{"formula": "Fe8Co3Ni", "sg": "No. 12", "xc": "PBEsol+DMFT", "max. long-lived d moment (PM state) [μ_B]": 2.006, "max. instantaneous d moment [μ_B]": 2.457}
{"formula": "MgAgCuIn", "sg": "No. 216", "xc": "DFT-r2SCAN", "heat of formation [eV per atom]": -0.09}
{"formula": "Sn3Ge2", "sg": "No. 44", "xc": "r2SCAN+SOC", "V/N [Å3/atom]": 30.1}
{"formula": "K2GeCl6", "sg": "No. 87", "case": "+3% shear strain between [100] and [001]", "xc": "WC", "computed direct gap E_g,dir [eV]": 1.966}
{"formula": "Ni2SiO4", "sg": "No. 227", "case": "+1.6% biaxial strain in the (110) plane", "xc": "DFT-PBEsol", "remark": "without LO-TO splitting", "highest phonon wavenumber at q = 0 (without LO–TO splitting) [1/cm]": 785, "experiment": "unstrained Ni2SiO4 (spinel, Fd-3m): highest zone-centre phonon 849 cm⁻¹ (Raman)"}
{"formula": "H4PbNCl3", "sg": "No. 146", "xc": "DFT-r2SCAN", "remark": "without LO-TO splitting", "highest phonon wavenumber at q = 0 (without LO–TO splitting) [1/cm]": 3420}
{"formula": "LaZn2InGe", "sg": "No. 44", "xc": "rSCAN", "computed band-gap energy [eV]": 0.00}
{"formula": "Cs2SnCd2Te4", "sg": "C2/m", "xc": "DFT-HSE06", "V/N [Å3/atom]": 39.0}
{"formula": "V3Ta2MoC6", "sg": "No. 99", "xc": "OFR2", "computed band-gap energy [eV]": 0.00}
{"formula": "InAl2Sn", "sg": "Fm-3m", "xc": "DFT-HSE06", "remark": "without LO-TO splitting", "highest phonon wavenumber at q = 0 (without LO–TO splitting) [1/cm]": 158}
{"formula": "NaAg3SiSe4", "sg": "P-43m", "xc": "DFT-PBEsol", "conduction-band effective mass [m_0]": 0.45}
{"formula": "TaW2N3", "sg": "No. 157", "xc": "PET-OMAD-S (machine-learned potential)", "heat of formation [eV per atom]": -0.43}
{"formula": "Y2Co2RhGe", "sg": "No. 12", "xc": "WC", "electronic density of states near the Fermi level (within about 0.4 eV) [states/eV per atom]": 0.919}
{"formula": "AlB2-type LuB2", "sg": "P6/mmm", "xc": "r2SCAN+SOC", "electronic density of states near the Fermi level (within about 0.4 eV) [states/eV per atom]": 0.256}
{"formula": "Ca6Mg2N", "sg": "No. 225", "xc": "DFT-HSE06", "electronic density of states near the Fermi level (within about 0.2 eV) [states/eV per atom]": 0.566}
{"formula": "HgGa2Se2", "sg": "No. 166", "xc": "PET-OMAD-S (machine-learned potential)", "remark": "doubtful: it relaxed to a cell whose proportions differ from the given one's by over 8%; without LO-TO splitting", "highest phonon wavenumber at q = 0 (without LO–TO splitting) [1/cm]": 300}